Calculated properties

| Compound | Space group | System | Functional | Remark | Result | experiment |
|---|---|---|---|---|---|---|
| niobium titanium nitride Nb₅Ti₃N₈ | P2/m, #10 | -2% uniaxial strain along [010] | optB88-vdW | - | calculated band gap 0.0 eV | - |
| In5P3As2 | I-4m2 | - | PET-OMAD-S+D3(BJ) (machine-learned potential) | - | volume 26 A^3/atom | - |
| MgCdGe₂O₆ | R3, #146 | on the lattice of MgCdSn2O6 | DFT (PBE) | - | calculated minimum direct energy gap 1.296 eV | - |
| tetragonal diplatinum silicide | - | +1% biaxial strain in the (001) plane, other dimensions held | PET-OMAD-S (machine-learned potential) | - | softest optical mode frequency at q = 0 (negative if unstable) 151.6 cm-1 | - |
| MnFe3Ge8 | C222 | -2% uniaxial strain along [010] | DFT-LDA | - | longest center-to-vertex distance in the Ge coordination polyhedron 3.086 Å; average transverse strain 0.475 % | - |
| tantalum mononitride | P6₃/mmc, #194 | - | WC | - | density of states N(E) averaged over approximately EF ± 0.2 eV 0.254 states/eV per atom; Fermi-surface average of vF 4.885 10⁵ m/s | - |
| chromium vanadium sulfide CrVS₄ | P-6m2, #187 | - | r2SCAN meta-GGA | - | density of states N(E) averaged over approximately EF ± 0.2 eV 0.142 states/eV per atom; degree of spin polarisation around EF -41.28 %; highest spin magnetic moment among all atomic sites 0.943 μB | - |
| iridium platinum nickel silicide IrPt₂NiSi₄ | Pm, #6 | +1.5% biaxial strain in the (100) plane | MACE-MPA-0 (machine-learned potential) | - | volume 15 A^3/atom | - |
| Li2Pt7Pd7 | Cm | - | DFT (PBE) | - | density of states N(E) averaged over approximately EF ± 0.4 eV 1.083 states/eV per atom | - |
| Pb₅Ge₂Si₅ | Pmm2, #25 | - | DFT (PBEsol) | - | ΔEf 0.4 eV per atom | - |
| manganese mercury silicide Mn₂HgSi | P4/mmm, #123 | - | r2SCAN meta-GGA | doubtful: it includes the strain energy of another functional's geometry | ΔEf 0.0 eV per atom | - |
| NaCrSe2 | R-3m | +2% biaxial strain in the (0001) plane | mBJ | - | calculated band gap 1.8 eV | - |
| tungsten molybdenum oxide WMoO₆ | Pmc2₁, #26 | +1.5% biaxial strain in the (001) plane | rev-vdW-DF2 | - | hole effective mass (harmonic mean over directions) 1.819 mₑ; ΔE vs. the undeformed cell 4.858 meV atom⁻¹; mean in-plane stress (negative in compression) 4.092 GPa | - |
| molybdenum nickel phosphide MoNiP₂ | P-3m1, #164 | - | DFT (PBEsol) | - | volume 13 A^3/atom | - |
| Ti₂N₂O | Imm2, #44 | on the lattice of Ge2N2O | PBE+U | - | calculated minimum direct energy gap 2.084 eV | - |
| lanthanum lutetium yttrium oxide LaLuY₂O₆ | Pm, #6 | -3% uniaxial strain along [010] | LAK | doubtful | electron effective mass 1.04 mₑ | - |
| spinel tin(IV) nitride | - | - | PBEsol+D3(BJ) | doubtful: it includes the strain energy of another functional's geometry | energy difference ΔE with respect to the I-43d phase -179.4 meV atom⁻¹ | - |
| Hg₄SSe₃ | Pm, #6 | - | Stillinger-Weber (force field) | without LO-TO splitting | ω_max(Γ) 332 cm-1 | - |
| intermetallic AgAuCo₂In₈ | P422, #89 | - | DFT (PBEsol) | doubtful | density of states N(E) averaged over approximately EF ± 0.4 eV 0.672 states/eV per atom | - |
| Cr₂VAs₂I₂ | C2/m, #12 | - | DFT (PBEsol) | - | unit-cell edge length a 13.46 Å; lattice parameter b 3.801 Å; lattice parameter c 6.778 Å; calculated density 5.919 g/cm^3; mean NN distance 2.546 Å; conventional unit-cell parameter β 115.4 deg | - |
| gamma-cobalt(II) orthosilicate | - | - | rigid-ion Morse (force field) | - | volume 10 A^3/atom | Co2SiO4 (Pnma): volume = 10.57 Å³/atom (diffraction) |
| hafnium zirconium selenide HfZrSe₄ | P-3m1, #164 | - | PBE+D3(BJ) | - | unit-cell edge length a 3.727 Å; lattice parameter c 12.10 Å; calculated density 6.680 g/cm^3; mean NN distance 2.676 Å; d_min(Se–first shell) 2.672 Å; longest center-to-vertex distance in the Se coordination polyhedron 2.681 Å | - |
| IGZO | R3m, #160 | - | DFT (PBE) | - | calculated band gap 1.1 eV | InGaZnO4 (R-3m): band gap = 3.27 eV (powder, optical gap) |
| bismuth(III) sulfide | - | free-standing 2D crystal, +3.6% biaxial strain in its plane | DFT (PBEsol) | without LO-TO splitting | ω_max(Γ) 243 cm-1 | - |
| FeNiB2 | Pmc21 | - | MACE-MPA-0 (machine-learned potential) | - | ΔEf -0.3 eV per atom | - |
| Zr₂GeSiO₈ | I-4, #82 | - | DFT (PBEsol) | - | electron effective mass 1.60 mₑ | - |
| intermetallic LiMg₂Ag | Fm-3m, #225 | +1.5% uniaxial strain along [111] | r2SCAN meta-GGA | - | volume 18 A^3/atom | - |
| B₄P₂AsSb | Pmm2, #25 | +2% uniaxial strain along [001] | MACE-MPA-0 (machine-learned potential) | - | ΔE vs. the undeformed cell 2.331 meV atom⁻¹; uniaxial normal stress (compression negative) 2.771 GPa | - |
| tungsten trisulphide | P4/ncc, #130 | - | DFT-LDA | - | calculated band gap 0.9 eV | - |
| Ba3ZrSn2O9 | Cmmm | - | DFT (PBE) | - | volume 15 A^3/atom | - |
| BeFeNi2 | P4/mmm | - | LAK | - | net magnetic moment μ 0.9 μ_B/atom | - |
| lautite (CuAsS) | - | - | r2SCAN meta-GGA | - | volume 19 A^3/atom | volume = 19.37 Å³/atom (diffraction) |